[DFT-PBE] Ta2NbC2Si (space group #107): lattice constant a = 3.091 Å, lattice constant c = 17.76 Å
[PET-OMat-S+D3(BJ) (machine-learned potential)] ordered SrSe0.25S0.75 (space group #221): shear modulus (Hill average) = 33.17 GPa, Young's modulus (Hill average) = 81.74 GPa, highest zone-centre vibration of the computed cell = 205.6 cm⁻¹, energy of mixing from SrSe and SrS in the Fm-3m structure = 11.31 meV/atom, Poisson's ratio (Hill average) = 0.232, longitudinal speed of sound in a polycrystal = 4.911 km/s
[rev-vdW-DF2] orthorhombic GeSe, ultrathin sheet, 4-layer: cleavage energy = 0.50 J/m2
[DFT (LDA)] ScN (space group #139), Si incorporated on the N sublattice (Si(N)), -3% biaxial strain in the (001) plane, 1/16 doping: computed gap between filled and empty levels = 0.000 eV
[PBE+D3(BJ)] BiSbSTe2 (space group #160): lattice constant a = 4.197 Å, lattice constant c = 29.06 Å, density = 6.944 g/cm³, mean distance to the nearest neighbour = 2.965 Å, mean spacing of the layers = 9.688 Å
[DFT (LDA)] AlCo (space group #123) (remark: doubtful: the cell and its end members may not have kept one structure): energy of mixing from Al and Co in the Fm-3m structure = -704.9 meV/atom
[PET-MAD-S 1.6 (machine-learned potential)] Au3Al2GaTe6 (space group Cm): transverse speed of sound in a polycrystal = 1.476 km/s, elastic Debye temperature = 158.0 K
[DFT-PBEsol] PdNiSi2 (space group P21), (001) surface, 9.3 Å film: work function = 4.66 eV
[WC] LaSi2NbO8 (space group #119), (100)-oriented surface, t_film = 3.5 Å (remark: doubtful: it includes the strain energy of another functional's geometry): surface energy = 0.90 J/m2
[DFT (LDA)] Y2C electride, (11-20)-oriented surface, t_film = 3.6 Å: work function = 2.85 eV [experimental value: Y2C (R-3m): work function = 2.9 eV (polycrystal, photoelectron spectroscopy)]
[DFT-PBEsol] FeB-type TiSi (space group Pnma), (001) surface, 9.9 Å film: computed band gap = 0.00 eV [experimental value: bulk TiSi (Pnma): band gap = 0 eV (metallic, no gap)]
[rSCAN] ZrSn2Se5S, ultrathin sheet: hole mass (harmonic mean over directions) = 0.341 m_e